DFT results

According to PBE+D3(BJ), HfSeTe [C2/m, No. 12] (uniaxially strained by -1.5% along [010]) has a longest Te–neighbour distance in the first coordination sphere of 2.887 angstrom and an average strain perpendicular to the loading direction of 0.263 %. According to LDA, Pb3Si5 [C222, No. 21] has a formation enthalpy of 0.31 eV atom⁻¹. Experimentally, unstrained Rb2PtS2 (Immm) has a volume of 26.33 Å³/atom (diffraction). According to GGA-PBE, Rb2PtS2 [Immm, No. 71] (under biaxial strain of -1.5% in the (001) plane) has a volume per atom of 26.7 Å3/atom. According to PET-OMat-S (machine-learned potential), CoPtPd2Si4 [Pm, No. 6] has a volume per atom of 14.3 Å3/atom. According to GGA-PBE, ZrTaSi2 [Pmmm] (at 12 GPa) has a lattice parameter a of 3.679 angstrom, a b-axis lattice constant of 3.750 angstrom, a unit cell dimension c of 4.558 angstrom, a ρ_calc of 8.668 g/cm^3, an average nearest-neighbor distance of 2.627 angstrom and a shortest bond length from Ta to its first coordination sphere of 2.627 angstrom. According to WC, ZnBe2N2 [P-3m1, No. 164] has a m_e* of 0.33 m_0. At the MACE-MPA-0 (machine-learned potential) level, SnSi3CGe3 [Cm, No. 8] shows a lowest ω_opt(Γ) (< 0 if imaginary) of 72.42 cm-1. At the PET-OMAD-S (machine-learned potential) level, Hf2ZrCN2 [Imm2, No. 44] (under biaxial strain of +1% in the (001) plane) shows a volume per atom of 12.0 Å3/atom. At the GGA-PBE level, Na2LiAlH6 [Fm-3m, No. 225] (uniaxially strained by +1% along [110]) (remark: doubtful) shows a hole eff. mass (directional harmonic avg.) of 0.636 m_0. According to GGA-PBEsol, Fe2CoPtB4 [Pm, No. 6] has a volume per atom of 8.4 Å3/atom. According to GGA-PBEsol, Cu2MnGaSe4 [I-4, No. 82] (under biaxial strain of -1.6% in the (001) plane) has a calculated E_gap of 0.00 eV. In experiments on NiFe (P4/mmm), the volume is 11.49 Å³/atom (diffraction). According to PET-OMat-S (machine-learned potential), NiFe [C2/m, No. 12] has a volume per atom of 11.3 Å3/atom. According to GGA-PBEsol, TiVGa5 [Pmc21, No. 26] (under biaxial strain of +2% in the (010) plane) has a density of states N(E) averaged over approximately E_F ± 0.4 eV of 0.499 states/eV per atom. According to PET-OMAD-S (machine-learned potential), K2HfF6 [C2/c] (+2% biaxial strain in the (001) plane, other dimensions held) has an elastic strain energy of 3.256 meV per atom and a mean biaxial stress (tension positive) of 1.740 GPa. Measurements on PtPb (P63/mmc) find a volume of 21.49 Å³/atom (diffraction). According to MACE-MPA-0 (machine-learned potential), hexagonal PtPb has a volume per atom of 23.0 Å3/atom. At the PET-OMat-S (machine-learned potential) level, Co2RuSi6 [P-3m1, No. 164] shows a lowest ω_opt(Γ) (< 0 if imaginary) of 104.1 cm-1. According to GGA-PBEsol, RuCo [Pm] (+0.75% biaxial strain in the (001) plane) has a magnetic moment of 0.44 μB/atom. In experiments on S (amorphous), the static permittivity is 4 (298 K). According to PBE+D3(BJ), S [P3121, No. 152] has a static dielectric constant κ of 6.1. At the SevenNet-0 (machine-learned potential) level, ZrTi2MoSi8 [C222, No. 21] (uniaxially strained by -3.6% along [001]) shows an elastic strain energy of 9.993 meV per atom and a stress along the uniaxial loading direction (positive for tension) of -6.366 GPa. According to GGA-PBEsol, Ge2Sb2SeTe4 [Cm, No. 8] (under biaxial strain of +1.6% in the (001) plane) has a volume per atom of 29.6 Å3/atom. At the HSEsol level, a sheet of WSeO6 (remark: doubtful: this k-mesh is coarse for a metal) shows a vacuum work function of 10.02 eV. According to GGA-PBE, ordered Cd0.25Mg0.75O [Cm, No. 8] has a m_e* of 0.29 m_0. At the PET-OMat-S (machine-learned potential) level, Ni3Au3Sn2 [Pm, No. 6] (remark: without LO-TO splitting) shows a top zone-centre optical mode of 209 cm-1. According to GGA-PBE, a sheet of Sn3Se5S (+1% biaxial strain in its plane) has a hole eff. mass (directional harmonic avg.) of 0.415 m_0, an elastic strain energy of 1.720 meV per atom and an average in-plane stress (tensile positive) of 0.723 N/m.